How well do first-principles methods describe Cs5P5Se12 (P-4)?

### Lattice constant a
| source | value | notes |
|---|---|---|
| MS2 | 14.21 Å | calculated |
| PBE0 | 14.29 Å | calculated |
| rVV10 | 13.9 Å | calculated |
| DFT (LDA) | 13.51 Å | calculated |
| r2SCANh | 14.17 Å | calculated |
| DFT-HSE06 | 14.25 Å | calculated |
| PBE+D3 | 13.81 Å | calculated |
| RPBE | 14.9 Å | calculated |
| DFT-r2SCAN | 14.17 Å | calculated |
| LAK | 14.26 Å | calculated |
| r2SCAN-L | 14.14 Å | calculated |
| DFT-PBEsol | 13.87 Å | calculated |
| vdW-DF2 | 14.44 Å | calculated |
| DFT-PBE | 14.36 Å | calculated |
| lab | 13.968 Å | 292 K, diffraction |

### Band gap
| source | value | notes |
|---|---|---|
| DFT-PBE | 1.48 eV | calculated |
| optB86b-vdW | 1.28 eV | calculated |
| B3LYP | 2.72 eV | calculated |
| DD-RSH-CAM with r2SCAN's spin-orbit coupling, on the r2SCAN+rVV10 structure | 2.90 eV | calculated |
| LAK, on the r2SCAN+rVV10 structure | 1.88 eV | calculated |
| vdW-DF-cx | 1.31 eV | calculated |
| DFT-HSE06 | 2.21 eV | calculated |
| r2SCAN with spin-orbit coupling, on the r2SCAN+rVV10 structure | 1.72 eV | calculated |
| LAK | 1.88 eV | calculated |
| rev-vdW-DF2 | 1.26 eV | calculated |
| r2SCAN0, on the r2SCAN+rVV10 structure | 3.03 eV | calculated |
| TASK, on the r2SCAN+rVV10 structure | 2.20 eV | calculated |
| PBE0 | 3.06 eV | calculated |
| DFT-r2SCAN | 1.80 eV | calculated |
| lab | 2.17 eV | optical gap, approximate, absorption edge |

### Lattice constant c
| source | value | notes |
|---|---|---|
| r2SCANh | 7.624 Å | calculated |
| DFT-PBE | 7.748 Å | calculated |
| revPBE | 8.062 Å | calculated |
| SCAN | 7.596 Å | calculated |
| AM05 | 7.652 Å | calculated |
| DFT (LDA) | 7.316 Å | calculated |
| PBE0 | 7.691 Å | calculated |
| LAK | 7.631 Å | calculated |
| DFT-r2SCAN | 7.633 Å | calculated |
| DFT-HSE06 | 7.702 Å | calculated |
| r2SCAN+rVV10 | 7.524 Å | calculated |
| MS2 | 7.638 Å | calculated |
| DFT-PBEsol | 7.468 Å | calculated |
| rVV10 | 7.567 Å | calculated |
| lab | 7.546 Å | 292 K, diffraction |

### Volume
| source | value | notes |
|---|---|---|
| RPBE | 41.06 Å³/atom | calculated |
| DFT-HSE06 | 35.8 Å³/atom | calculated |
| BLYP | 40.89 Å³/atom | calculated |
| revPBE | 40.23 Å³/atom | calculated |
| DFT (LDA) | 30.33 Å³/atom | calculated |
| PBE0 | 35.71 Å³/atom | calculated |
| DFT-PBEsol | 32.67 Å³/atom | calculated |
| r2SCAN+D4 | 33.74 Å³/atom | calculated |
| rVV10 | 33.25 Å³/atom | calculated |
| HSE06+D3 | 31.32 Å³/atom | calculated |
| DFT-PBE | 36.33 Å³/atom | calculated |
| revPBE+D3 | 32.63 Å³/atom | calculated |
| DFT-r2SCAN | 34.85 Å³/atom | calculated |
| vdW-DF3-opt2 | 32.29 Å³/atom | calculated |
| lab | 33.46 Å³/atom | 292 K, diffraction |